First-principles data

Formula & Symmetry & System & Functional & Remark & Result & expt. \\
\hline
ZrTiO4 & Pmc21 & neutral Ti vacancy, 24-atom cell & r2SCAN & - & calculated largest Eg near the Fermi energy 1.808 eV; calculated energy gap between occupied and unoccupied states 0.968 eV & undoped ZrTiO4 (alloy, Pbcn): band gap = 3.65 eV (diffuse reflectance at room temperature) \\
monoclinic Ga6P3AsSb2 & Pm, monoclinic & - & mBJ & - & calculated largest Eg near the Fermi energy 0.750 eV; calculated energy gap between occupied and unoccupied states 0.750 eV & - \\
WS2 & - & neutral S_{W} defect in a sheet, 36 atoms/cell & HSEsol & doubtful & calculated largest Eg near the Fermi energy 0.869 eV & - \\
TiSi2O6 & C222 & - & RPBE & - & calculated largest Eg near the Fermi energy 4.103 eV; calculated energy gap between occupied and unoccupied states 4.103 eV & - \\